| Compound | Space group | lab value | Functional | Result |
|---|---|---|---|---|
| silver bismuth sulfide AgBiS2 | C2/c, no. 15 | AgBiS2 (phase not stated): formation enthalpy = -118.6 kJ/mol, or -0.3073 eV/atom (298 K, EMF) | r2SCAN | E_form -0.32 eV per atom |
| WSb2O6 | Pc, no. 7 | WSb2O6 (tungstibite, P21212): density = 6.9 g/cm³ (single crystal) | r2SCAN | volumetric mass density 6.77 g/cm3; decomposition energy ΔEd (compound minus competing phases) -22 meV/atom; atomisation energy per atom 5.18 eV per atom |
| Hg2SnBr6 | C2/m | - | r2SCAN+rVV10 | volume per atom 32.0 Å³/atom |
| double perovskite Cs2NaFeCl6 | - | volume = 27.64 Å³/atom (300 K, diffraction) | r2SCAN+rVV10 | volume per atom 27.0 Å³/atom |
| Lu2H3Br2 | R-3m, no. 166 | - | r2SCAN+rVV10 | lowest plasma energy ħω_p over all polarisations 1.09 eV; integrated solar absorptance A_sol of an optically flat surface 70 %; plasmonic figure of merit −ε′/ε″ at 633 nm 0.00; power reflection coefficient at 633 nm 16 %; luminous transmittance T_lum at a film thickness of 10 nm 73 % |
| TiO(SO4) | Pnma, no. 62 | - | r2SCAN | net magnetic moment μ 0.00 μB per atom |
| LuAgBi2 | P4/nmm | - | PBEsol with the coupling to phonons | electronic specific heat coefficient γ 3.50 mJ/(mol K²) |
| Li2ZnSiO4 | Pmn2_1, no. 31 | - | r2SCAN | high-frequency dielectric constant 2.86; lowest zone-center optical phonon frequency 112 cm-1; maximum zone-center phonon frequency with LO-TO splitting 994 cm-1 |
| calcium tantalum nitride CaTaN2 | Fd-3m, no. 227 | - | r2SCAN, for the best-conducting or the mean polarisation | lowest plasmon energy ħω_p (highest-conductivity or averaged polarization) 2.16 eV |
| vanadium osmium aluminum boride VOs8Al5B4 | P4/mmm, no. 123 | - | r2SCAN | volume per atom 12.0 Å³/atom |
| lanthanum zinc antimonide LaZnSb2 | P4/nmm, no. 129 | - | r2SCAN | E_form -0.76 eV per atom |
| thallium niobium oxide Tl3NbO4 | P-3, no. 147 | - | DD-r2SCANH with spin-orbit coupling | calculated band gap Eg 4.19 eV |
| Nb2Te3 | C2/m | - | r2SCAN+rVV10 | width of the spectral range with hyperbolic behavior 0.00 eV; C* 1; CIELAB lightness 72; redness (a*) 1; b* value 1; lowest plasma energy ħω_p over all polarisations 1.31 eV |
| ZrSeS | P2_1/m, no. 11 | - | HSE06 | calculated lowest direct bandgap 1.50 eV |
| nickel ruthenium phosphide NiRuP4 | P2_1, no. 4 | - | HSE06 | calculated lowest direct bandgap 0.66 eV |
| LiZrNSe | Pmmn, no. 59 | - | HSE06 | calculated lowest direct bandgap 2.20 eV |
| cesium copper cadmium selenide CsCuCd2Se3 | Ama2, no. 40 | - | r2SCAN+rVV10 | volume per atom 28.0 Å³/atom |
| Ca2SiS4 | Pnma | - | PBEsol | volume per atom 24.1 Å³/atom |
| Ag2HgF4 | P43212 | - | r2SCAN+rVV10 | volumetric mass density 8.24 g/cm3; atomisation energy per atom 2.83 eV per atom |
| Ti3Si | Pm-3n | - | r2SCAN | E_form -0.45 eV per atom |
| Ti-Ga compound Ti2Ga3 | P4/m, no. 83 | volume = 15.84 Å³/atom (diffraction) | r2SCAN+rVV10 | volume per atom 15.3 Å³/atom |
| chromium manganese phosphide CrMn2P12 | C2/c, no. 15 | - | r2SCAN, of the electrons alone, at long wavelengths | refr. index 4.653; birefringence magnitude 0.182 |
| AlUO3 | Pm-3m | - | harmonic phonons (r2SCAN+U, with PBE+U's Born charges) | r2SCAN+U frequency of the lowest zone-center optical mode (imaginary reported as negative) 165 cm-1; r2SCAN+U maximum zone-center phonon frequency without the nonanalytic correction 689 cm-1; minimum phonon frequency over cell-doubling q-points calculated with r2SCAN+U (negative values indicate imaginary modes) -92 cm-1; lowest phonon frequency ω_min in r2SCAN+U (negative if imaginary, otherwise set to 0) -92 cm-1; upper limit of the r²SCAN+U phonon spectrum 795 cm-1 |
| palladium gallium silicide Pd2GaSi | Fm-3m, no. 225 | - | PBEsol | volume per atom 14.1 Å³/atom |